Simulation summary

scandium digermanate (Sc2Ge2O7) in Fd-3m, cubic by PBE0 → net magnetic moment μ 0.00 μB per atom
Hf2Ni4Si4Zr in Immm, orthorhombic by r2SCAN → net magnetic moment μ 0.00 μB per atom
(131) BCoFe surface in Fmmm, orthorhombic by r2SCAN (remark: on (131), O next to Co and Fe, H to B, Co and Fe) → H2O dissociation barrier starting from the gas-phase molecule at the r2SCAN level 0.17 eV, kinetic barrier to dissociation of surface-bound H2O with the r2SCAN meta-GGA 0.81 eV, DFT-r2SCAN transition-state energy for bond cleavage in H2O 0.17 eV, dissociative chemisorption energy of H2O with fragments on neighbouring sites at the r²SCAN level -0.91 eV
Co2Nb4PtSe12 in C2/m, monoclinic by r2SCAN+rVV10 → atomic volume 21.3 Å³/atom
Al2BaGe2 in I4/mmm, tetragonal by r2SCAN → atomic volume 23.8 Å³/atom [expt.: volume = 23.56 Å³/atom (diffraction)]
(111) Ba8N24SeW7 surface in P1, triclinic by r2SCAN → surface energy 0.65 J/m^2
(100) spinel magnesium gallium oxide surface in Fd-3m, cubic by r2SCAN → surface energy 1.29 J/m^2
lithium magnesium germanate (Li2MgGeO4) in Pmn21, orthorhombic, spin polarization neglected by r2SCAN+U → atomic volume 10.7 Å³/atom